- A15 V3Ge [Pm-3n, cubic], (001) plane strained biaxially by -4.5%: PET-OMAD-S (machine-learned potential) cell volume per atom 12.4 A^3/atom; vs lab value: unstrained V3Ge (Pm-3n): volume 13.61 Å³/atom (diffraction)
- HfW3Mo2N6 [P-3m1]: RPBE cell volume per atom 10.6 A^3/atom
- Rb2PtF6 [P-3m1, trigonal]: SevenNet-0 (machine-learned potential) cell volume per atom 17.8 A^3/atom
- ordered Hf0.25Zr0.75Se2 [Cmmm, orthorhombic]: SevenNet-0 (machine-learned potential) (remark: doubtful: it relaxed to a cell whose proportions differ from the given one's by over 8%) cell volume per atom 23.7 A^3/atom
- FeCo2Pt [Pmmm]: GGA-PBEsol cell volume per atom 11.9 A^3/atom
- Y2Sc3N5 [R-3m, rhombohedral], (0001) plane strained biaxially by -0.5%: DFT-LDA cell volume per atom 12.0 A^3/atom
- Nd3Fe6Rh3Si5 [P-62m]: GGA-PBE cell volume per atom 14.6 A^3/atom
- Bi2Se3 [Pnma, orthorhombic]: DFT-LDA cell volume per atom 26.4 A^3/atom; vs lab value: volume 28.11 Å³/atom (diffraction)
- nitratine (NaNO3) [R-3c], +2.4% biaxial strain in the (0001) plane: PET-OMAD-S (machine-learned potential) cell volume per atom 12.8 A^3/atom; vs lab value: unstrained NaNO3 (R-3c): volume 12.50 Å³/atom (diffraction)
- Lu2GaAlO6 [C2/m, monoclinic]: GGA-PBE cell volume per atom 11.4 A^3/atom
- rock-salt YSe [Fm-3m], at 1 GPa: PET-OMAD-S (machine-learned potential) cell volume per atom 22.7 A^3/atom; vs lab value: YSe (Fm-3m) at ambient pressure: volume 23.19 Å³/atom (diffraction)
- hcp Ru [P63/mmc, hexagonal]: DFT-LDA cell volume per atom 13.1 A^3/atom; vs lab value: volume 13.57 Å³/atom (diffraction)